DFT results

Crystal  Space group  System  Functional  Remark  Result  experimental value
Co₃Cu₃Sn₂  No. 25  -  PBE  doubtful: it includes the strain energy of another functional's geometry  ΔH_f 0.11 eV atom⁻¹  -
La₂LuNbO₇  No. 40  -  MACE-MPA-0 (machine-learned potential)  -  atomic volume 14.5 Å3/atom  -
AlGaN₂  No. 6  +1.2% biaxial strain in the (010) plane  PBEsol  -  elastic strain energy 3.754 meV/atom; average in-plane stress (tensile positive) 4.692 GPa  -
SnGe4Pb  P21  -  PBEsol  -  DOS within ~0.4 eV of E_F 0.113 states/eV per atom  -
hexagonal diamond silicon  -  +2.4% biaxial strain in the (0001) plane  LDA  -  atomic volume 20.5 Å3/atom  unstrained Si (Fd-3m): volume = 20.02 Å³/atom (diffraction)
Ti2HfCN2  P3m1  +3% uniaxial strain along [0001]  PBE  -  strain averaged over the two transverse directions -0.699 %  -
zinc-blende gallium nitride  No. 216  -  LDA  -  atomic volume 11.2 Å3/atom  GaN (P63mc): volume = 11.52 Å³/atom (diffraction)
CdSSeZn  No. 25  -  Stillinger-Weber (force field)  -  atomic volume 23.7 Å3/atom  -